First-principles data

With revPBE, we obtain for a 2D sheet of Pt2 Se4 Te2 Ti1 (remark: doubtful) a conduction-band effective mass of 0.72 m_0.
Calculations on As2 P1 Ta3 (space group Imm2) with GGA-PBEsol yield a lattice parameter a of 3.402 Å, a unit-cell parameter b of 10.15 Å, a c-axis lattice parameter of 11.50 Å, a crystal density of 12.10 g/cm3, a mean NN distance of 2.546 Å and a closest atom–atom distance of 2.511 Å.
With GGA-PBEsol, we obtain for a (110) film of CuZnO2 (about 8 Å thick ({110} on the underlying tetragonal axes), with Ge for the outermost Cu) a maximum spin magnetic moment on a single atom of 0.538 μB.
With GGA-PBE, we obtain for the (110) surface of Ta2O5 (space group Cmmm) (11.1 Å film) an ionization potential (IP) of 6.50 eV.
With DFT-LDA, we obtain for BSbO4 (space group I-4) a volume per atom of 12.6 A^3/atom.
Calculations on the (10-10) surface of GaNbC2 (space group P63mc) (8.9 Å film) with GGA-PBE yield an electron affinity of 3.36 eV.
Calculations on a 2D sheet of Al6 S1 Se3 Te2 with PBEsol+D3(BJ) (remark: doubtful) yield an electron affinity of 3.41 eV.
Calculations on Al1 Ga1 P2 (11-20) (space group R3m) (7.8 Å thick) with GGA-PBEsol yield an ionization potential (IP) of 5.60 eV.
Calculations on K1 O8 Rb2 Ta1 (space group I-42m) with GGA-PBEsol yield a Debye temperature derived from elastic moduli of 229.2 K.
Calculations on Al2 Ga1 N3 (space group Cm) with r²SCAN yield a theoretical widest band gap in the vicinity of the Fermi level of 3.646 eV and a theoretical ε(lowest unoccupied) − ε(highest occupied) of 3.646 eV. Experiment gives Al2 Ga1 N3 (alloy, P63mc) a band gap of 4.87 eV (film, optical transmittance and reflectance).
With HSE06@PBE, we obtain for Hf1 O5 Y2 (001) (space group Cmcm) (10.9 Å thick) an ionization potential (IP) of 5.63 eV.
With r²SCAN, we obtain for the (001) surface of Pd4S (space group P-421c) (5.5 Å film) a DOS near EF (about ±0.2 eV) of 0.795 states/eV per atom.
Calculations on Cu (space group Fm-3m) with LAK yield a DOS near EF (about ±0.4 eV) of 0.310 states/eV per atom, a free-carrier plasma energy averaged over all directions of 9.316 eV and a direction-averaged resistivity scaling figure of merit (ρ0λ) of 6.602 10⁻¹⁶ Ω m². As measured, it has a plasma energy of 9 eV (approximate, Drude plasma energy).
With GFN1-xTB (tight binding), we obtain for Hf1 N8 Ti6 Zr1 (space group P2/m) a volume per atom of 9.4 A^3/atom.
With GGA-PBE, we obtain for Mn2 Ni9 Pt1 (space group P4/mmm) a total magnetic moment per atom of 1.04 Bohr magnetons per atom.
With GGA-PBEsol, we obtain for substitutional Zn on the Co site in Co1 Fe1 Ni1 (space group P3m1) (11.1% Zn doping) a DOS near EF (about ±0.4 eV) of 1.166 states/eV per atom, a spin polarization P close to the Fermi level of -46.06 %, a total magnetization of the cell of 39.93 μB and a maximum spin magnetic moment on a single atom of 2.373 μB.
Calculations on a slab cut parallel to the (10-10) plane of zinc metal (Zn) (thickness of about 11 Å, with substitution of the outermost Zn by Mg) with PW91+SOC yield a theoretical bandgap of 0.00 eV.
Calculations on a 2D sheet of Fe2 Ni1 Se3 (space group P21/m) (thickness 1 layer) with DFT-LDA yield a work function φ of 4.48 eV.
With GGA-PBE, we obtain for a neutral Y antisite on the Sc site in In1 N5 Sc2 Y2 (space group C2/m) (30-atom supercell, referenced to the pure elements) an E_f of 0.42 eV.
Calculations on Co1 Hf1 Ni1 Si2 (space group C2/m) with GGA-PBEsol yield a volume per atom of 13.2 A^3/atom.
Calculations on a neutral Se antisite on the Te site (site 1 of 2) in a sheet of Hf4 S3 Se1 Te4 (calculated in a cell of 36 atoms) with GGA-PBEsol yield a work function φ of 4.77 eV.
Calculations on a neutral S vacancy in a sheet of zirconium disulphide (ZrS2) (calculated in a cell of 36 atoms) with DFT-LDA yield a work function φ of 5.33 eV.
With GGA-PBEsol, we obtain for a neutral P vacancy in Al2 N1 P1 (space group P3m1) (36-atom supercell, -2% in-plane biaxial strain, (0001)-oriented in the ordered crystal's frame) an average outward breathing displacement of the defect's nearest neighbours of -0.208 Å and a greatest distance moved by any host atom of 0.332 Å.
Calculations on 1T-lithium titanium disulfide (10-10) (space group P-3m1) (8.8 Å thick) with PET-OMat-S (machine-learned potential) yield a surface energy γ of 0.52 J/m².
With r²SCAN, we obtain for Cr1 N3 Ti2 (001) (space group Immm) (8.8 Å thick) a DOS near EF (about ±0.2 eV) of 0.333 states/eV per atom, a spin polarization P close to the Fermi level of -4.84 % and a maximum spin magnetic moment on a single atom of 2.175 μB.
Calculations on Al substituting for C in Ge2SiC (space group Pmm2) (1 in 8) with GGA-PBE yield a lattice parameter a of 3.536 Å, a unit-cell parameter b of 3.699 Å, a c-axis lattice parameter of 5.269 Å, an average distance from the dopant site to its 4 nearest neighbors of 2.461 Å and a ΔV_atom/V_atom of 4.989 %.
With GGA-PBEsol, we obtain for Ge3 Si2 Sn1 (010) (space group Imm2) (6.1 Å thick hydrogen-passivated film) an ionization potential (IP) of 4.26 eV.
With PBE+D3(BJ), we obtain for S1 Se1 Sn1 (space group P21/m) a lattice parameter a of 5.918 Å, a unit-cell parameter b of 3.752 Å, a c-axis lattice parameter of 6.483 Å, a crystal density of 5.301 g/cm3, a mean NN distance of 2.628 Å and a β (conventional cell) of 90.54 degrees.
With GGA-PBEsol, we obtain for α-cristobalite silicon(IV) oxide (space group P43212) a lattice parameter a of 5.017 Å. In experiments on it, a = 4.973, c = 6.95 Å (low-cristobalite, X-ray diffraction).
With GGA-PBEsol, we obtain for a neutral Si vacancy (next to 1 Mo, 6 Si, 4 Ti and 1 W) in Mo1 Si4 Ti2 W1 (space group Pmm2) (calculated in a cell of 32 atoms) a DOS near EF (about ±0.4 eV) of 0.542 states/eV per atom.
Calculations on substitutional S on the C site in C1 Hf1 N1 Zr1 (space group R3m) (substituted fraction x = 1/7) with GGA-PBE yield a DOS near EF (about ±0.4 eV) of 0.243 states/eV per atom.
Calculations on a neutral Ta vacancy in TaSiC2 (space group P63mc) (32-atom cell) with DFT-LDA yield a DOS near EF (about ±0.4 eV) of 0.276 states/eV per atom.